First-principles data

antiperovskite lithium oxybromide [Pm-3m, #221] by DFT-r2SCAN → atomic volume 12 A^3/atom [experiment: volume 13.35 Å³/atom (diffraction)]
MoS2: monolayer MoS2 with 3 Mo removed, structure 3be2a3 by DFT-r2SCAN → relative energy (starting structure = 0) -0.14 eV
tantalum-doped MoSe2 with a dopant concentration of 10^20.7 cm⁻³, grown at 900 °C and anion share 0.8 by VASP (PBEsol) (remark: in holes, at the solubility limit) → doping limit in cm⁻³ (log10) 20.95
ThSF2 [P21/m, #11] by DFT-r2SCAN → ρ 6.95 g/cm^3, energy above the lowest-energy combination of other phases 71 meV per atom, crystal binding energy relative to isolated atoms 6.26 eV per atom
Fe3GaAlB3 [Cmcm, #63] by DFT-r2SCAN → theoretical energy gap 0.0 eV
yttrium disilicide(11-21) slab [P6/mmm, #191] by DFT-PBE → surface energy 0.7 J/m2
Cs3TlV2O6F2 [P21/m, #11] by DFT-r2SCAN → theoretical energy gap 4.0 eV
P incorporated in Si(001) at ε = +3.65% under Sb exposure with Δμ(Sb) = −0.44 eV by our DFT code (LDA) → surface energy σ 0.864 J/m2, potential for clearing -0.960 eV, mean value of the surface stress 0.411 N/m, separation from the nearest phase boundary 0.47 eV, energy of the segregated relative to the unsegregated state -0.399 eV
4H-SiC with aluminum doping of 10^18.4 cm⁻³ for a growth temperature of 1625 °C and an anion share of 0.2 by our DFT code (r²SCAN) (remark: in holes, at the solubility limit) → doping limit in cm⁻³ (log10) 19.32
MoNiSi [Pnma, #62] by DFT-r2SCAN → ρ 8.06 g/cm^3, energy above the lowest-energy combination of other phases 29 meV per atom, crystal binding energy relative to isolated atoms 5.47 eV per atom, density of states at the Fermi energy 0.55 per eV per atom
C15 LaPt2 [Fd-3m] by DFT-PBEsol → atomic volume 19 A^3/atom [experiment: volume 19.63 Å³/atom (diffraction)]
dicalcium phosphate [Cc, #9] by a hybrid's calculation of manganese's light (HSE06 ΔSCF on r²SCAN+U's structure, scaled to measurement) → emission energy Eem of Mn²⁺ 2.42 eV